Computed values

Nd3Sb5O12 (space group #217) / DFT (r2SCAN) / cell volume per atom: 17 Å³ per atom; vs expt.: volume 16.80 Å³/atom (diffraction)
NiGe(BO3)2 (space group #148), at a temperature of 300 K / r²SCAN+U / third-order anharmonic force in classically sampled thermal configurations as a percent of the harmonic force: 12 / 4ph percentage of the scattering rate of heat-carrying modes: 3 / percentage contribution of tunneling to thermal conductivity: 1